| Crystal | Space group | Case | expt. | Functional | Result |
|---|---|---|---|---|---|
| cubic ZnCo2Nb | Fm-3m, no. 225 | - | - | r²SCAN+SOC | density of states within about 0.2 eV of the Fermi energy 0.470 states/eV per atom; maximum atom-resolved spin moment 0.787 μB; magnitude of the largest atomic orbital magnetic moment 0.017 μB |
| rhombohedral MoNaCl6 | R-3, no. 148 | - | - | v2-sregTM | density of states within about 0.2 eV of the Fermi energy 0.621 states/eV per atom; spin polarization P close to the Fermi level 99.99 %; maximum atom-resolved spin moment 0.891 μB |
| orthorhombic RuWTa | Amm2, no. 38 | - | - | r²SCAN | density of states within about 0.2 eV of the Fermi energy 0.770 states/eV per atom; intraband plasma frequency ωp (isotropic average) 4.218 eV; direction-averaged ρλ 10.66 10⁻¹⁶ Ω m² |
| orthorhombic Y3SbSe2 | Immm, no. 71 | - | - | HSE | density of states within about 0.2 eV of the Fermi energy 0.374 states/eV per atom |
| Ca2Pt3Si | R-3m | - | - | vdW-DF2 | density of states within about 0.2 eV of the Fermi energy 0.451 states/eV per atom |
| cubic Rh2Zn | Fd-3m, no. 227 | - | - | vdW-DF-cx | density of states within about 0.2 eV of the Fermi energy 1.122 states/eV per atom |
| cubic InPd2Mn | Fm-3m, no. 225 | - | ordered moment 4.3 μB (powder, for Mn, neutron diffraction) | r²SCAN+SOC | density of states within about 0.2 eV of the Fermi energy 0.417 states/eV per atom; maximum atom-resolved spin moment 4.186 μB; magnitude of the largest atomic orbital magnetic moment 0.008 μB |
| Lu2NO | R-3m | - | - | MS2 | density of states within about 0.2 eV of the Fermi energy 0.225 states/eV per atom; mean Fermi velocity ⟨vF⟩ 8.448 10⁵ m/s |
| tetragonal Au2Nb3 | I4/mmm, no. 139 | +3% uniaxial strain along [100], other dimensions held | - | GGA-PBEsol | density of states within about 0.2 eV of the Fermi energy 0.682 states/eV per atom; ΔE vs. the undeformed cell 11.94 meV/atom; uniaxial stress (tension positive) 7.104 GPa |
| ScZr4Cd | Cmmm | on the lattice of ScZr4In | - | r²SCAN | density of states within about 0.2 eV of the Fermi energy 1.213 states/eV per atom |
| tetragonal WK2OCl5 | I4mm, no. 107 | - | - | HSE | density of states within about 0.2 eV of the Fermi energy 0.400 states/eV per atom |
| triclinic TaN2F4 | P-1, no. 2 | -3% uniaxial strain along [001] | - | HSE12s | density of states within about 0.2 eV of the Fermi energy 0.683 states/eV per atom |
| TiTa2Ir | P42/mmc | - | - | HSE | density of states within about 0.2 eV of the Fermi energy 0.549 states/eV per atom |
| SrAgIn | Imm2 | - | - | HSE | density of states within about 0.2 eV of the Fermi energy 0.434 states/eV per atom; isotropic shear modulus μ (Hill approximation) 19.90 GPa; Young's modulus (Voigt–Reuss–Hill average) 51.12 GPa; ν (Hill average) 0.285; longitudinal sound speed in the polycrystalline material 3.290 km/s; transverse elastic wave velocity in the polycrystal 1.805 km/s |
| BaMgCu2P2 | P-3m1 | -1% biaxial strain in the (11-20) plane | - | optB86b-vdW | density of states within about 0.2 eV of the Fermi energy 0.107 states/eV per atom |
| hexagonal Ti6CSb2 | P-62m, no. 189 | - | - | r²SCAN | density of states within about 0.2 eV of the Fermi energy 0.857 states/eV per atom |